When A15 V3Ge (Pm-3n) is calculated with LDA (VWN), the calculated bandgap is 0.0 eV. In experiments on it, the band gap is 0 eV (a metal, no gap).